Simulation summary

When KTlMnCl₆ (space group I-4, tetragonal) is calculated with r²SCAN+U, the V/N is 28.1 Å^3/atom.
We ran r2SCAN on NaRa2IO6 (space group R-3m) and found that its V/N is 15.5 Å^3/atom.
We ran r²SCAN+rVV10 on CoFeMoO₆ (space group P4₂nm, tetragonal) and found that its V/N is 9.9 Å^3/atom.
When Sc₃Cu₂Sn₃ (space group P3m1, trigonal) (nonmagnetic calculation) is calculated with r2SCAN, the V/N is 21.5 Å^3/atom.
We ran r2SCAN on Ni₃InH (space group Pm-3m, cubic) and found that its V/N is 10.4 Å^3/atom.
We ran r2SCAN on Mn₂CoIn (space group Imm2, orthorhombic) and found that its V/N is 15.1 Å^3/atom.
We ran r2SCAN on CsTlHfF₆ (space group P-3m1, trigonal) and found that its V/N is 18.4 Å^3/atom.
When FeCrO₄F (space group C2/c, monoclinic) is calculated with r²SCAN+U, the V/N is 13.2 Å^3/atom.
When LiMnRuBr₆ (space group R3, rhombohedral) is calculated with r²SCAN+U+rVV10, the V/N is 25.2 Å^3/atom.
We ran r²SCAN+D4 on Si2SbH7 (space group Pmn21) and found that its V/N is 15.2 Å^3/atom.
We ran rev-vdW-DF2 on Bi₂OS₂ (space group P4/nmm, tetragonal) and found that its V/N is 22.0 Å^3/atom.
We ran r2SCAN on HfZrO₂F₄ (space group C2, monoclinic) (nonmagnetic calculation) and found that its V/N is 12.9 Å^3/atom.
When Ti₃Ir₃Bi₂Sb (space group P3m1, trigonal) is calculated with r²SCAN+D4, the V/N is 19.9 Å^3/atom.
When Na₈Ta₂O₉ (space group P-1, triclinic) is calculated with PBE, the V/N is 14.8 Å^3/atom.
We ran r²SCAN+rVV10 on BaNi2P4 (space group I4/mmm) and found that its V/N is 17.4 Å^3/atom.
When RbNaGa₂Te₄ (space group C222, orthorhombic) is calculated with HSEsol, the V/N is 31.6 Å^3/atom.
We ran PBE on Sc₂Pt₃Sn₃ (space group P6₃/mcm, hexagonal) and found that its V/N is 20.9 Å^3/atom.
When ZrVSi (space group I4/mmm) is calculated with PBE, the V/N is 16.4 Å^3/atom. As measured, ZrVSi (P4/nmm) has a volume of 16.41 Å³/atom (diffraction).
We ran r2SCAN on Li₂Mn₂OTe₂ (space group I4/mmm, tetragonal) and found that its V/N is 18.6 Å^3/atom.
When Ca₂YSbO₆ (space group R-3, rhombohedral) is calculated with HSE06, the V/N is 13.3 Å^3/atom.
We ran r2SCAN on TaRuP (space group Pnma) and found that its V/N is 13.9 Å^3/atom.
We ran PBE on SrCo₃Ru₃As₄ (space group P-6m2, hexagonal) and found that its V/N is 14.8 Å^3/atom.
We ran r2SCAN on GdMgPd2 (space group Fm-3m) and found that its V/N is 19.3 Å^3/atom.
We ran r²SCAN+D4 on SbTeF (space group P6₃mc, hexagonal) and found that its V/N is 26.1 Å^3/atom.